First-principles data

GeIrTi (space group #189), no spin / r2SCAN / formation energy -0.77 eV/atom
BeCo2 (space group #140) / PBE / formation energy -0.13 eV/atom
GaInIr3S2 (space group #166) / r2SCAN / formation energy -0.35 eV/atom
CoScTe (space group #186) / r2SCAN / formation energy -0.62 eV/atom
HgMn2O4 (space group #88) / r²SCAN+U / formation energy -1.56 eV/atom
CsMnSe2 (space group #119) / r²SCAN+rVV10 / formation energy -0.99 eV/atom
BrCl3PtRb2 (space group #38) / HSEsol / formation energy -1.47 eV/atom
BaIrSb (space group #109), no spin / r2SCAN / formation energy -0.65 eV/atom
MoO2(HPO4)·H2O (space group #11) / r²SCAN+D4 / formation energy -1.79 eV/atom
Ba2AlTaN4 (space group I-4) / r2SCAN / formation energy -1.31 eV/atom
B3CaF6KO3 (space group #188) / r²SCAN0 / formation energy -3.23 eV/atom
GaMg3N3 (space group #10) / r2SCAN / formation energy -0.83 eV/atom
AgF4 (space group R-3) / PBE / formation energy -0.78 eV/atom
CdY (space group #63) / r2SCAN / formation energy -0.34 eV/atom
AlBa2O6U (space group #225) / HSE06 / formation energy -3.29 eV/atom
Au2Cu4O7 (space group #5) / r2SCAN / formation energy -0.48 eV/atom
I2Sr2Te (space group #166) / r²SCAN+rVV10 / formation energy -1.97 eV/atom
Ba3NbSb5 (space group #193) / r2SCAN / formation energy -0.85 eV/atom
TeO3 (tellurium trioxide) (space group #52) / PBE / formation energy -0.75 eV/atom [experiment: TeO3 (R-3c): formation enthalpy = -348 kJ/mol (298 K)]
LaNi4Pt (space group Cmmm) / r2SCAN / formation energy -0.45 eV/atom
VFe2Co3H3 (space group P31m) / r2SCAN / formation energy 0.01 eV/atom
ZrMnAl2 (space group P4/mmm), no spin / r2SCAN / formation energy -0.15 eV/atom
BiBrO4Sc4 (space group #74) / r2SCAN / formation energy -2.94 eV/atom
hexagonal potassium hexafluorosilicate (space group #186) / r2SCAN / formation energy -3.42 eV/atom [experiment: K2SiF6 (Fm-3m): formation enthalpy = -2956 kJ/mol, or -3.404 eV/atom (298.15 K, National Bureau of Standards evaluated thermochemical data)]
Hg4FeSe5 (space group Imm2) / r2SCAN / formation energy -0.25 eV/atom
Ba2O (space group #72) / PBE / formation energy -1.72 eV/atom
FeO4Re (space group #2) / r2SCAN / formation energy -1.52 eV/atom
Mg2RuH4 (space group Cmcm) / r2SCAN / formation energy -0.40 eV/atom
Eu2HN3Si (space group #71) / HSE06 / formation energy -0.74 eV/atom
Cl3KMo (space group #15) / r²SCAN+U / formation energy -1.50 eV/atom
(C6H4O2)(Cl2) (space group #2) / r²SCAN+D4 / formation energy -0.17 eV/atom
RbAsF6 (space group R-3) / HSE06 / formation energy -2.56 eV/atom